| formula | space group | system | theory | remark | result | experiment |
|---|---|---|---|---|---|---|
| RePd6Au2 | C2/m | - | r²SCAN | - | lattice constant a 8.834 angstrom; lattice constant b 3.961 angstrom; unit-cell parameter c 8.346 angstrom; density 14.64 g/cm^3; average nearest-neighbour interatomic distance 2.723 angstrom; lattice angle β of the conventional cell 108.8 degrees | - |
| Ag₅Co₄Nb | No. 123 | - | OFR2 | - | N(E) within ~0.2 eV of E_F 0.655 states/eV per atom; spin polarization P close to the Fermi level -44.71 %; maximum atom-resolved spin moment 1.870 μ_B | - |
| O₆ThTiZr | No. 8 | +0.8% uniaxial strain along [100] | HSE | - | distance from thorium to the furthest atom in its first coordination sphere 2.363 angstrom; average lateral strain -0.283 % | - |
| CdHgMg₂Te₄ | No. 82 | - | HSE | - | computed energy band gap 1.92 eV | - |
| FeLa₂LiO₆ | No. 148 | -2% biaxial strain in the (11-20) plane | r²SCAN | not the ground state; doubtful | directionally averaged hole effective mass (harmonic mean) 1.259 m_e | - |
| BeTe | F-43m | +2.4% uniaxial strain along [110] | GLLB-SC | - | directionally averaged hole effective mass (harmonic mean) 0.302 m_e | - |
| Hg₂PdZr | No. 123 | - | AM05 | - | volume per atom 18.8 A^3/atom | - |
| Ba₃O₇Ti₂ | No. 44 | -1% biaxial strain in the (010) plane | r²SCAN | doubtful | directionally averaged hole effective mass (harmonic mean) 1.466 m_e | - |
| P₄SbY₅ | No. 166 | - | r²SCAN | - | N(E) within ~0.2 eV of E_F 0.136 states/eV per atom | - |
| Lu2Ge2O7 | P43212 | - | r²SCAN | - | density 7.288 g/cm^3; average nearest-neighbour interatomic distance 1.829 angstrom; lattice constant a 6.725 angstrom; unit-cell parameter c 12.23 angstrom; average nearest-neighbor distance at the 7-coordinate Lu site 2.291 angstrom | a = 6.72, c = 12.205 Å |
| AsB₂P | No. 156 | -1.2% biaxial strain in the (0001) plane | GFN1-xTB (tight binding) | - | E_strained − E_unstrained 4.856 meV per atom; mean in-plane normal stress in the tension-positive convention -5.322 GPa | - |
| Co₃FeMnNi₂Pd | No. 2 | - | PBEsol+DMFT | - | long-time d-shell moment in the paramagnet (maximum over sites) 3.486 μ_B; max. instantaneous d moment 3.650 μ_B | - |
| CrPtPdNi | P2/m | +1.6% biaxial strain in the (010) plane, other dimensions held | GGA-PBEsol | - | N(E) within ~0.4 eV of E_F 1.296 states/eV per atom; maximum atom-resolved spin moment 2.899 μ_B; E_strained − E_unstrained 10.09 meV per atom; mean in-plane normal stress in the tension-positive convention 7.294 GPa | - |
| ErGa₃Pt₄Sr₂ | No. 115 | - | SevenNet-l3i5 (machine-learned potential) | - | Voigt–Reuss–Hill shear modulus 17.75 GPa; E_VRH 49.99 GPa; C11 107.3 GPa; C12 68.87 GPa; C13 88.48 GPa; C33 135.7 GPa | - |
| tetragonal perovskite BaO₃Ti | - | +1.8% shear strain between [100] and [001] | HSE | - | computed E_g (direct) 4.062 eV; E_strained − E_unstrained 0.398 meV per atom; stress in shear 1.530 GPa | unstrained BaO3Ti (P4mm): smallest direct gap = 3.05 eV (298 K, optical absorption) |
| Pb3Cd2S5 | I4/mmm | +1.5% biaxial strain in the (100) plane | HSE | - | volume per atom 24.7 A^3/atom | - |